DFT results

Within r²SCAN, CsCl-type MnRh is found to have a V/N of 14 A^3/atom. In experiments on it, the volume is 14.20 Å³/atom (diffraction).

Within r2SCAN+rVV10, tantalum cobalt silicide (Ta₂CoSi₂) (space group C2/m, #12) is found to have a V/N of 14 A^3/atom.

ScAgIn2 (space group P4/mmm) was studied in r²SCAN, where its V/N equals 21 A^3/atom.

intermetallic La₂In (space group P6₃/mmc, #194) was studied in PBEsol, where its V/N equals 31 A^3/atom.

Within r2SCAN+rVV10, cesium sodium iodide (Cs₃Na₂I₅) (space group Immm, #71) is found to have a V/N of 44 A^3/atom.

Within r²SCAN, zirconium palladium antimonide (Zr₂PdSb₃) (space group P4̄m2, #115) is found to have a V/N of 23 A^3/atom.

Within r²SCAN, Ca4RuN4 (space group P-1) is found to have a V/N of 15 A^3/atom.

intermetallic SrInBi (space group P4/nmm, #129) was studied in r2SCAN+rVV10, where its V/N equals 36 A^3/atom.

scandium protactinium sulfide (ScPaS₄) (space group R3̄m, #166) was studied in r2SCANh, where its V/N equals 21 A^3/atom.

Within r²SCAN, Y2TeS2 (space group Immm) is found to have a V/N of 30 A^3/atom.

Within r²SCAN, monoclinic BaBiO3 (space group C2/m) is found to have a V/N of 17 A^3/atom. In experiments on BaBiO3 (C2/m), the volume is 16.51 Å³/atom (diffraction).

kesterite Ag2ZnGeS4 (space group I-4) was studied in r²SCAN, where its V/N equals 21 A^3/atom.